Br6 Cs2 Li1 Sc1 [No. 225] by DFT-HSE06 => calculated band gap 4.38 eV
Ce2 S5 Sn1 [No. 55] by DFT-r2SCAN => energy of formation -1.70 eV/atom
Pt3Al [Pm-3m] by DFT-PBE => energy of formation -0.68 eV/atom; vs experiment: Pt3Al (P4/mbm): formation enthalpy = -280 kJ/mol, or -0.7255 eV/atom (quoted from the de Boer 1988 and Pretorius 1991 compilations)
Sc1 Zr3(1 0 0) slab [No. 139] by DFT-PBE => surface energy 1.34 J/m2
lanarkite-type Pb2O(SeO4), H in an interstitial position (H(i)) by r2SCAN, against HSE06's band edges => defect's deepest level, from the nearer band edge 1.15 eV, interstitial hydrogen's donor level below the conduction-band bottom 1.15 eV
InSe containing 10^17.45 Cd atoms/cm³, grown at 650 °C and anion richness 0.8 (0 = anion-poor, 1 = anion-rich) by our DFT code (r2SCAN) (remark: in holes, at the solubility limit) => log10 of the doping limit per cm³ 17.85
TmBe3N3 [P63/mmc] by DFT-HSE06 (remark: 4f levels left out) => calculated band gap 2.33 eV
⅔ OH + ⅓ F on diamond (111) at +1% strain by our DFT code (r2SCAN) => ionisation potential 6.10 eV, electron affinity 1.79 eV
PbBr2 [P-3m1] by r2SCAN+rVV10 => volume 35.2 Å³/atom; vs experiment: PbBr2 (Pnma): volume = 30.32 Å³/atom (diffraction)
Ce3 Ni4 Si4 [No. 139] by DFT-r2SCAN => volume 17.1 Å³/atom
Si: the Si(001) surface with 3 N and 2 H added, structure 66cdfc by our DFT code (PBEsol) => energy from the start -2.76 eV
Al3Ti (L12) at Ti richness 0.65 by Quantum ESPRESSO (PBE, unrelaxed) => share of {100} facets 22.5 %, mean work function 4.28 eV
MgWO4 [F-43m] by DFT-r2SCAN => mean electron mass 2.93 m_e
Al1 Hf5 Sn3 [No. 193] by DFT-r2SCAN => energy of formation -0.46 eV/atom
Sc2RhGa [Fm-3m] by DFT-r2SCAN => energy of formation -0.82 eV/atom
Po1 Zn1 [No. 216] by r2SCAN+rVV10 => volume 31.1 Å³/atom; vs experiment: volume = 31.39 Å³/atom (diffraction)
S3 Tl2 Zr1 [No. 11] by DFT-HSE06 => calculated band gap 1.42 eV
alpha-Sn(1 1 1) slab by DFT-PBE => work function 4.34 eV; vs experiment: Sn (I41/amd): work function = 4.42 eV
Ba3 Po2 Sc1 Se3(21-30) slab [No. 193] by r2SCAN+rVV10 => surface energy 0.60 J/m2
Be1 Pt2 Zn1(1 1 0) slab [No. 225] by DFT-PBE => work function 5.08 eV
Ca1 Rb1 Sb1(0 0 1) slab [No. 129] by r2SCAN+rVV10 => ionization energy 2.74 eV
Na2BaCe2As4 [R-3m] by DFT-HSE06 => calculated least direct gap 1.45 eV
Pt1 Ti1(1 1 0) slab [No. 63] by DFT-PBE => surface energy 1.84 J/m2
Ce1 Th3(1 1 0) slab [No. 221] by DFT-PBE => surface energy 1.48 J/m2
Mg point defect in the GaN host by HSE06 multiphonon capture (equal parabolas, linear coupling) plus radiative capture => log10 of the hole capture coefficient -4.11 cm³/s
Cu1 Ni1 Zn1 [No. 10] by DFT-r2SCAN => calculated band gap 0.00 eV
HS-Si(O)-Si-F dimer structure (ε = +0.5%) by DFT-PBE => strain and crowding energy 0.99 eV per dimer, ionisation energy 5.28 eV
Cu4 Te4 Ti1 [No. 215] by DFT-HSE06 => calculated least direct gap 1.73 eV
NC|Si2|CH3 at +0.5% strain with 8×10¹² electrons per cm² by our DFT code (LDA, rigid bands) => Stark shift of the gap 11 meV, gate voltage -2.61 V, capacitance-equivalent thickness 1.73 nm
Er5Pt3 [I4/mcm] by DFT-r2SCAN => density 12.98 g/cm³, energy above competing phases 89 meV/atom, states at Fermi level 0.71 per eV per atom
Al4 Pr1 Sm1 Th1 [No. 59], H in an interstitial position (H(i)) by DFT-r2SCAN (remark: 4f moments left out) => binding energy of one added H atom 0.84 eV, volume that one added H atom takes up -1.6 Å³, change of the cell's net moment with one H atom added -1.1 μB
F7 In1 Pb1 [No. 2] by r2SCAN+rVV10 (remark: or more) => hole mass in the heaviest direction 50 mₑ